DFT results

Q: What does DFT-PBEsol give for Cl3 Cu1 Li2 (P-3m1)?
A: The unit cell dimension a is 3.586 Å, the lattice parameter c is 8.630 Å, the crystal density is 3.176 g/cm^3, the mean NN distance is 2.513 Å, the smallest first-neighbour distance of copper is 2.499 Å and the longest center-to-vertex distance in the Cu coordination polyhedron is 2.499 Å.

Task: estimate the DFT-PBEsol result for SiGe5N8 (Pm) (+0.75% uniaxial strain along [001]).
Answer: unit cell dimension a 7.967 Å, unit-cell parameter b 3.052 Å, lattice parameter c 8.048 Å, crystal density 4.941 g/cm^3, mean NN distance 1.809 Å and smallest first-neighbour distance of germanium 1.824 Å

Q: What does DFT-PBEsol give for ordered GeS0.5Se0.5 (R-3m) (under an applied pressure of 0.5 GPa)?
A: The unit cell dimension a is 3.847 Å, the lattice parameter c is 18.81 Å, the crystal density is 5.295 g/cm^3, the mean NN distance is 2.699 Å, the smallest first-neighbour distance of selenium is 2.760 Å and the longest center-to-vertex distance in the Se coordination polyhedron is 2.760 Å.

When TaC (Fm-3m) is measured, a = 4.455 Å (rock-salt (B1), most probable value of several determinations) and the density is 14.5 g/cm³ (NaCl type, X-ray density).
Task: estimate the DFT-PBEsol result for rock-salt TaC (Fm-3m).
Answer: unit cell dimension a 4.440 Å, crystal density 14.65 g/cm^3, mean NN distance 2.220 Å and minimum pair distance r_min around Ta sites 2.220 Å

Q: What does DFT-PBE give for Co3 Mn3 Pt2 (P4mm) (under biaxial strain of -2% in the (001) plane) (remark: not the ground state)?
A: The unit cell dimension a is 3.710 Å, the lattice parameter c is 7.625 Å, the crystal density is 11.58 g/cm^3, the mean NN distance is 2.562 Å, the smallest first-neighbour distance of manganese is 2.610 Å and the longest center-to-vertex distance in the Mn coordination polyhedron is 2.814 Å.

When Bi2 Pb1 Te4 (trigonal, R-3m) at ambient pressure is measured, the density is 7.93 g/cm³ (X-ray density).
Q: What does DFT-PBE give for Bi2 Pb1 Te4 (I-4m2) (under an applied pressure of 6 GPa)?
A: The unit cell dimension a is 6.142 Å, the lattice parameter c is 12.09 Å, the crystal density is 8.266 g/cm^3, the mean NN distance is 3.037 Å, the smallest first-neighbour distance of tellurium is 2.995 Å and the longest center-to-vertex distance in the Te coordination polyhedron is 3.207 Å.

Q: What does rev-vdW-DF2 give for Ge2 Sb1 Sc1 Te5 (P3m1) (ε_[11-20] = -0.5%, uniaxial)?
A: The unit cell dimension a is 4.213 Å, the lattice parameter c is 17.09 Å, the crystal density is 6.025 g/cm^3, the mean NN distance is 2.927 Å, the smallest first-neighbour distance of scandium is 2.884 Å and the longest center-to-vertex distance in the Sc coordination polyhedron is 3.019 Å.

Q: What does DFT-PBE give for Ni2 Sn2 Sr1 (P4/nmm)?
A: The unit cell dimension a is 4.503 Å and the lattice parameter c is 10.44 Å.

In experiments on unstrained Zr0.5Ti0.5O2 (orthorhombic, Pbcn), the density is 5.06 g/cm³.
Q: What does DFT-PBEsol give for ordered Zr0.5Ti0.5O2 (I-4m2) (under biaxial strain of -1% in the (001) plane)?
A: The unit cell dimension a is 3.847 Å, the lattice parameter c is 10.28 Å, the crystal density is 4.435 g/cm^3, the mean NN distance is 1.974 Å, the smallest first-neighbour distance of titanium is 1.962 Å and the longest center-to-vertex distance in the Ti coordination polyhedron is 1.974 Å.

Q: What does DFT (LDA) give for Al6 Cu2 Ru1 (I4/mmm) (under an applied pressure of 3 GPa)?
A: The unit cell dimension a is 3.996 Å, the lattice parameter c is 17.27 Å, the crystal density is 4.697 g/cm^3 and the mean NN distance is 2.454 Å.

Q: What does DFT-PBEsol give for Co6 Nb1 W1 (P-6m2)?
A: The unit cell dimension a is 5.066 Å, the lattice parameter c is 4.062 Å, the crystal density is 11.59 g/cm^3, the mean NN distance is 2.452 Å, the smallest first-neighbour distance of niobium is 2.534 Å and the longest center-to-vertex distance in the Nb coordination polyhedron is 2.548 Å.

Task: estimate the PBE+D3(BJ) result for Pt1 S2 Se2 Sn1 (P3m1).
Answer: unit cell dimension a 3.695 Å, lattice parameter c 22.02 Å, crystal density 6.836 g/cm^3 and mean NN distance 2.540 Å

Task: estimate the DFT-PBE result for Mn3 O8 V1 (Pmmm) (under biaxial strain of +1% in the (010) plane).
Answer: unit cell dimension a 2.890 Å, unit-cell parameter b 6.291 Å, lattice parameter c 6.417 Å, crystal density 4.893 g/cm^3, mean NN distance 1.906 Å and smallest first-neighbour distance of oxygen 1.897 Å

Q: What does DFT-PBE give for a nanosheet of Cu1 O2 Sn1?
A: The unit cell dimension a is 3.841 Å, the mean NN distance is 2.029 Å and the thickness between the outermost atoms is 1.540 Å.

Experimentally, Cs1 Fe1 Mo2 O8 (P-3m1) has a = 5.605, c = 8.012 Å (single crystal, single-crystal X-ray diffraction).
Q: What does PBE+U give for Cs1 Fe1 Mo2 O8 (P-3m1)?
A: The unit cell dimension a is 5.768 Å and the lattice parameter c is 8.312 Å.

Q: What does DFT-PBE give for Bi1 O6 Pb2 Sc1 (Fm-3m)?
A: The unit cell dimension a is 8.364 Å, the crystal density is 8.678 g/cm^3 and the mean NN distance is 2.261 Å.